First-principles data

Calculations on RbLi2BaSe4 in I4mm with PET-OMat-S (machine-learned potential) yield a minimum optical phonon frequency ω_min at the Γ point (imaginary modes negative) of 38.14 cm^-1.

With optB88-vdW, we obtain for Ge2Sc2Te5 in P-3m1 (P-3m1 order with 0% unlike pairs) (remark: doubtful: it includes the strain energy of another functional's geometry) a heat of formation of -0.6 eV per atom.

Calculations on Sr2CuO3 in Immm (+1.5% uniaxial strain along [010]) with SevenNet-0 (machine-learned potential) yield a strain energy of 1.372 meV atom⁻¹ and a σ_uniaxial (tensile > 0) of 1.960 GPa.

With hybrid DFT (HSE06), we obtain for a sheet of AlGa2Sb3S9 a theoretical smallest direct gap of 1.770 eV.

Calculations on Sr3Ni2O5 in Immm (biaxial ε_∥ = +1.2%, (100) plane) with DFT-PBE yield a mean atomic volume of 14 A^3/atom.

With DFT-PBE, we obtain for LiPt2 in Fd-3m a lattice parameter a of 7.435 Å, a calculated density of 12.83 g/cm^3 and a mean NN distance of 2.780 Å. When it is measured, a = 7.6 Å (diffraction).

Calculations on YLuO3 in P3m1 (biaxial ε_∥ = -2%, (11-20) plane) with PET-MAD-S 1.6 (machine-learned potential) yield a mean atomic volume of 13 A^3/atom.

Calculations on PrFeIrSi2 in P4/nmm with DFT-PBE yield a heat of formation of -0.7 eV per atom.

Calculations on CaSc2NbO6 in R32 with DFT (r2SCAN) yield a DOS within ~0.2 eV of E_F of 0.349 states/eV per atom.

With rev-vdW-DF2, we obtain for TaReSe4 in P-6m2 a mean atomic volume of 21 A^3/atom.

With LAK, we obtain for RhIrO4 in Cmmm (+2.25% shear strain between [100] and [001]) a DOS within ~0.2 eV of E_F of 0.512 states/eV per atom.

With DFT-PBE, we obtain for ErNi4P2 in P42/mnm a lattice parameter a of 7.053 Å and a lattice parameter c of 3.595 Å.

Calculations on delafossite CuInO2 in R-3m with DFT (r2SCAN) yield a mean atomic volume of 14 A^3/atom. Measurements on it find a volume of 13.60 Å³/atom (diffraction).

With DFT-PBEsol, we obtain for LiRhAl2 in Fm-3m a calculated density of 5.087 g/cm^3, a mean NN distance of 2.590 Å, a lattice parameter a of 5.981 Å and a ⟨d_NN⟩ (Rh site, 8-fold coordination) of 2.590 Å. In experiments on it, a = 5.977 Å (diffraction).

Calculations on AuInTe2 in P3m1 with DFT-PBE yield a DOS within ~0.2 eV of E_F of 0.235 states/eV per atom.

With DFT (LDA), we obtain for WReSe3Te in P3m1 (at 6 gigapascals) a DOS within ~0.2 eV of E_F of 0.547 states/eV per atom.

With MACE-MPA-0 (machine-learned potential), we obtain for SrGdCuO4 in I4mm a mean atomic volume of 13 A^3/atom.

With DFT (LDA), we obtain for Mo6GaAs in Pm-3 a DOS within ~0.2 eV of E_F of 0.470 states/eV per atom.

Calculations on CdAl4O7 in C2/c (-1.2% uniaxial strain along [100]) with DFT-PBEsol (remark: doubtful) yield a hole effective mass (harmonic mean over directions) of 1.593 m_0.

Calculations on TiVO3 in R3c (-0.8% biaxial strain in the (11-20) plane) with DFT-PBE yield a perpendicular strain ε_⊥ along the (11-20) normal of 0.933 %.

Calculations on In2AlP3 in P3m1 (biaxial ε_∥ = +2%, (11-20) plane) with GFN1-xTB (tight binding) yield a strain energy of 7.177 meV atom⁻¹ and a ⟨σ_∥⟩ (tension positive) of 2.334 GPa.

With rev-vdW-DF2, we obtain for ScBN2 in P-6m2 a mean atomic volume of 10 A^3/atom.

Calculations on Heusler Ni2MnIn with DFT-PBEsol yield a DOS within ~0.2 eV of E_F of 0.694 states/eV per atom, a Fermi velocity averaged over the Fermi surface of 4.535 10⁵ m/s, a spin polarisation near the Fermi level of -34.23 % and a largest on-site spin moment of 3.452 μB. As measured, it has an ordered moment of 3.7 μB (for Mn, 15 K, XMCD).

With DFT-PBE, we obtain for Mg3ZnO4 in R-3m (+1% [11-20] uniaxial strain) (remark: without LO-TO splitting) a maximum zone-center phonon frequency (no LO-TO splitting) of 626 cm^-1.

Calculations on Ru2NiSi6 in I4/mmm with DFT-PBEsol yield a DOS within ~0.2 eV of E_F of 0.448 states/eV per atom.

Calculations on Bi4S3Te3 in C2/m with PBE+D3(BJ) yield a mean atomic volume of 30 A^3/atom.

Calculations on LaVO3 in Pm-3m with DFT (LDA) yield a DOS within ~0.2 eV of E_F of 0.532 states/eV per atom, a spin polarisation near the Fermi level of 22.29 % and a largest on-site spin moment of 0.524 μB. Measurements on LaVO3 (phase not stated) find an ordered moment of 1.31 μB (for V, 4.2 K).

With DFT-PBEsol, we obtain for a sheet of PbSb2Te4 a VBM depth below vacuum of 5.1 eV.

With PBE+D3(BJ), we obtain for In2SeS in R3m a single-crystal elastic constant C13 of 14.06 GPa, a single-crystal elastic constant C33 of 34.87 GPa, a single-crystal elastic constant C44 of 10.47 GPa and a ν (Hill average) of 0.269.

Calculations on HgGe2Br6 in P-3m1 with MACE-MPA-0 (machine-learned potential) (remark: doubtful: it includes the strain energy of another functional's geometry) yield a heat of formation of -0.7 eV per atom.

Calculations on Y2ScAlO6 in P-6m2 with MACE-MPA-0 (machine-learned potential) yield a bulk modulus B of 150 GPa.

With PET-OMat-S (machine-learned potential), we obtain for CoNiAl2 in Pm (ε_biax = +1.6% in the (001) plane, all other strains zero) a strain energy of 6.475 meV atom⁻¹ and a ⟨σ_∥⟩ (tension positive) of 4.985 GPa.